[PBEsol] Pb2BiVO6 [P4/mmm, no. 123], under 4 GPa pressure (remark: not the ground state): total magnetic moment per atom = 0.11 μB per atom
[PBE] magnesium germanium nitride (MgGeN2) [R3m, no. 160] (remark: without LO-TO splitting): highest phonon wavenumber at q = 0 (without LO–TO splitting) = 813 cm-1
[PBE] iron metagermanate (FeGeO3) [C2/c, no. 15], +1.5% equibiaxial strain in (001): a-axis lattice constant = 10.66 angstrom, unit cell dimension b = 9.227 angstrom, unit-cell edge length c = 5.441 angstrom, mass per unit volume = 4.686 g/cm3, mean nearest-neighbor separation = 1.824 angstrom, min. Fe–1NN distance = 1.945 angstrom [experiment: FeGeO3 (C2/c): a = 9.787, b = 9.132, c = 5.195 Å (powder, X-ray diffraction, on the paper's own axes)]
[PET-OMat-S (machine-learned potential)] ordered Sc0.5In0.25Ga0.25N [P2/m, no. 10]: volume = 11.5 Å³/atom
[LDA] TiCu [P-6m2, no. 187], under 1.5 GPa pressure: mean density of states in a window of roughly ±0.2 eV centred on E_F = 1.146 states/eV per atom, Fermi-surface average of v_F = 2.762 10⁵ m/s
[PBE] SiGe [Pmma], +1% biaxial strain in the (001) plane, other dimensions held: mean nearest-neighbor separation = 2.421 angstrom, min. Si–1NN distance = 2.401 angstrom, longest Si–X distance (X = first-shell neighbor) = 2.440 angstrom
[r²SCAN] NiAl2 [P-3m1, no. 164], +0.5% equibiaxial strain in (0001): a-axis lattice constant = 2.784 angstrom, unit-cell edge length c = 6.045 angstrom, mass per unit volume = 4.611 g/cm3, mean nearest-neighbor separation = 2.458 angstrom, min. Al–1NN distance = 2.458 angstrom, longest Al–X distance (X = first-shell neighbor) = 2.458 angstrom
[GLLB-SC] ordered W0.5Mo0.5Te2 [P-6m2, no. 187]: conduction-band effective mass = 0.48 m_e